How well do first-principles methods describe Se (R-3)?

### Volume
| source | value | notes |
|---|---|---|
| PET-OMat-S+D3(BJ) (machine-learned potential) | 25.88 Å³/atom | calculated |
| rev-vdW-DF2 | 25.94 Å³/atom | calculated |
| r²SCAN+D3(BJ)+SOC | 27.39 Å³/atom | calculated |
| PBE+D3(BJ) | 24.79 Å³/atom | calculated |
| r²SCAN+D3 | 27.39 Å³/atom | calculated |
| rVV10 | 27.64 Å³/atom | calculated |
| r²SCAN+D3(BJ) | 27.28 Å³/atom | calculated |
| PBEsol+D3(BJ) | 22.55 Å³/atom | calculated |
| LDA | 23.63 Å³/atom | calculated |
| r²SCAN+rVV10 | 27.18 Å³/atom | calculated |
| PBE | 33.04 Å³/atom | calculated |
| measured | 27.51 Å³/atom | diffraction |

### Lattice constant a
| source | value | notes |
|---|---|---|
| rev-vdW-DF2 | 11 Å | calculated |
| r²SCAN+D3(BJ) | 11.25 Å | calculated |
| measured | 11.362 Å | rhombohedral Se6 (cyclohexaselenium), 293 K, X-ray diffraction |
| measured | 11.36 Å | rhombohedral |
| measured | 11.4 Å | rhombohedral, X-ray diffraction |

### Band gap
| source | value | notes |
|---|---|---|
| rVV10 | 0.93 eV | calculated |
| PBE+D3(BJ) | 0.87 eV | calculated |
| LDA | 0.66 eV | calculated |
| PBE | 1.18 eV | calculated |
| r²SCAN+D3 | 1.46 eV | calculated |
| GW (G₀W₀@PBE) | 1.99 eV | calculated |
| PBEsol+D3 | 1.11 eV | calculated |
| PBEsol+D3(BJ) | 0.61 eV | calculated |
| r²SCAN+D3(BJ) | 1.45 eV | calculated |
| HSE06 | 2.05 eV | calculated |
| DD-r²SCANH with spin-orbit coupling | 2.00 eV | calculated |
| PBE0@PBE | 2.72 eV | calculated |
| r2SCAN | 1.45 eV | calculated |
| OFR2 | 1.20 eV | calculated |
| measured | 1.9 eV | rhombohedral (Se6 rings) |